Computed values

Q: What does r2SCAN+rVV10 give for 3C-silicon carbide?
A: The net spin moment is 0.00 μB per atom.

Task: estimate the hybrid DFT (HSE06) result for UZnBa₂O₆ (Fm3̄m).
Answer: theoretical energy band gap 3.60 eV

Q: What does DFT (r2SCAN) give for MgBaGe (P4/nmm)?
A: The average volume per atom is 28.8 A^3/atom.
In the lab, MgBaGe (P4/nmm) shows a volume of 28.42 Å³/atom (diffraction).

Q: What does mBJ give for wurtzite BAs (P63mc)?
A: The theoretical Tran–Blaha modified Becke–Johnson (TB-mBJ) electronic band gap is 1.70 eV.
In experiments on BAs (cubic (zinc blende), F-43m), the band gap is 1.82 eV (single crystal, 300 K, UV-visible absorption).

Task: estimate the r2SCAN+rVV10 result for Mg₂PbI₆ (P3̄1m).
Answer: crystal density 5.01 g/cc, formation energy with respect to competing phases 15 meV/atom and cohesive energy of the solid 2.76 eV/atom

Q: What does DFT (r2SCAN) give for Pt₃Rb₂S₄ (Fmmm)?
A: The formation energy is -0.86 eV/atom.

Q: What does r2SCAN+rVV10 give for the (101̄0) face of Th₂N₃H (P3m1)?
A: The surface energy per unit area is 1.20 J/m^2.

Task: estimate the DFT (r2SCAN) result for Al₂PdSc (Cmcm).
Answer: crystal density 4.93 g/cc, formation energy with respect to competing phases -16 meV/atom and DOS(EF) 0.43 per eV per atom